Computed values

Q: What does GW (G₀W₀@r2SCAN) give for CdBeSSe (P-4m2)?
A: The calculated direct gap Eg,dir is 3.013 eV.

Q: What does r²SCAN give for CsKRb2Li4Te4 (I4mm) (remark: doubtful)?
A: The directionally averaged hole effective mass (harmonic mean) is 0.864 m_0.

Task: estimate the MS0 result for Pb2HfTiO6 (Imm2) (at 12 GPa).
Answer: V/N 13 Å^3/atom

Task: estimate the r2SCAN+D3(BJ) result for Zn2BrCl3 (Fmm2).
Answer: crystal density 3.503 g/cm3, mean NN distance 2.299 angstrom, unit-cell parameter a 7.417 angstrom, lattice constant b 7.417 angstrom, lattice parameter c 21.86 angstrom and mean Cl–neighbor distance (2 nearest neighbors) 2.280 angstrom

Task: estimate the PET-OMAD-S (machine-learned potential) result for CaCu2GaAl (I-4m2).
Answer: enthalpy of formation -0.3 eV per atom

Task: estimate the HSE06 result for BaPd2Al (Pmmn).
Answer: calculated band gap Eg 0.0 eV

Q: What does r²SCAN give for Ta2NbRu (Fm-3m) (remark: without LO-TO splitting)?
A: The top zone-centre optical mode is 235 cm-1.

Q: What does LDA give for SrTe (P63/mmc)?
A: The calculated band gap Eg is 1.8 eV.
In experiments on SrTe (Fm-3m), the smallest direct gap is 3.6 eV (optical spectroscopy).